Computed values

Measurements on Sr3Al2O6 (Pa-3) find a refractive index of 1.728 (powder, at 589 nm, grain immersion). Within an independent-particle absorption spectrum (r2SCAN, shifted to HSE06's gap), tristrontium aluminate (I4/mmm) (gap: HSE06, wavelength: 589, thickness: 500) is found to have a calculated absorption onset relative to the band gap of 0.98 eV, an index of refraction at 589 nm of 1.82 and a birefringence Δn at 589 nm of 0.026.
Within an independent-particle absorption spectrum (r2SCAN+rVV10, shifted to G0W0's gap), Sn3BaO4 (P-62c) (gap: G0W0, wavelength: 589, thickness: 500) is found to have a calculated absorption onset relative to the band gap of 0.01 eV, an index of refraction at 589 nm of 2.40 and a birefringence Δn at 589 nm of 0.078.
Rb2LiPO4 (Cmc21) (gap: HSE06, wavelength: 589, thickness: 500) was studied in an independent-particle absorption spectrum (r2SCAN+rVV10, shifted to HSE06's gap), where its calculated absorption onset relative to the band gap equals 1.37 eV, its index of refraction at 589 nm equals 1.59 and its birefringence Δn at 589 nm equals 0.008.
Ag2BaGeS4 (I-42m) (gap: HSE06, wavelength: 589, thickness: 500) was studied in an independent-particle absorption spectrum (r2SCAN, shifted to HSE06's gap), where its calculated absorption onset relative to the band gap equals 1.20 eV, its index of refraction at 589 nm equals 2.54 and its birefringence Δn at 589 nm equals 0.205.
Cd3TeS2 (Fdd2) (gap: HSE06, wavelength: 589, thickness: 500) was studied in an independent-particle absorption spectrum (r2SCAN+rVV10, shifted to HSE06's gap), where its calculated absorption onset relative to the band gap equals 0.10 eV, its index of refraction at 589 nm equals 2.71 and its birefringence Δn at 589 nm equals 0.034.
Within an independent-particle absorption spectrum (r2SCAN, shifted to HSE06's gap), TlCsO (C2/m) (gap: HSE06, wavelength: 589, thickness: 500) is found to have a calculated absorption onset relative to the band gap of 0.42 eV, an index of refraction at 589 nm of 2.34 and a birefringence Δn at 589 nm of 0.059.
Within an independent-particle absorption spectrum (r2SCAN, shifted to G0W0's gap), Ba2HfS4 (I4/mmm) (gap: G0W0, wavelength: 589, thickness: 500) is found to have a calculated absorption onset relative to the band gap of 0.32 eV, an index of refraction at 589 nm of 2.55 and a birefringence Δn at 589 nm of 0.071.
CdNa2S2 (P3m1) (gap: HSE06, wavelength: 589, thickness: 500) was studied in an independent-particle absorption spectrum (r2SCAN, shifted to HSE06's gap), where its calculated absorption onset relative to the band gap equals 0.11 eV, its index of refraction at 589 nm equals 2.36 and its birefringence Δn at 589 nm equals 0.080.